Calculated properties

Crystal, Space group, Case, Method, Remark, Result, experiment
Mg2NaKP2, "P4mm, no. 99", -, N12-SX, -, computed band gap 2.25 eV, -
Sr2CrNbO6, C2/m, at 2 GPa, DFT-HSE06, not the ground state; without LO-TO splitting, highest phonon wavenumber at q = 0 (without LO–TO splitting) 868 cm-1, -
RhSc2Mg, "P4mm, no. 99", under an applied pressure of 6 GPa, DFT-PBEsol, -, cell volume per atom 18.1 A^3/atom, -
defect stannite ZnGa2Se4, I-42m, on the lattice of ZnAl2Se4, LC-ωPBE, -, computed minimum direct band gap 6.632 eV, "unstrained ZnGa2Se4 (defective stannite, I-42m): band gap = 2.32 eV (single crystal, 298 K, optical absorption)"
O1-nickel dioxide, "P-3m1, no. 164", [1-100] axis strained uniaxially by -0.8%, DFT (LDA), doubtful: it relaxed to a cell whose proportions differ from the given one's by over 8%; without LO-TO splitting, highest phonon wavenumber at q = 0 (without LO–TO splitting) 666 cm-1, -
NbTa5Te6, "P-62m, no. 189", -, MACE-MPA-0 (machine-learned potential), doubtful: it relaxed to a cell whose proportions differ from the given one's by over 8%, θ_D^el 279.9 K, -
SnNbHf, "I4/mmm, no. 139", -, DFT-HSE06, -, DOS near E_F (about ±0.2 eV) 0.391 states/eV per atom, -
titanium monosilicide (TiSi), "P21/m, no. 11", -, DFT-r2SCAN, -, DOS near E_F (about ±0.4 eV) 0.438 states/eV per atom, -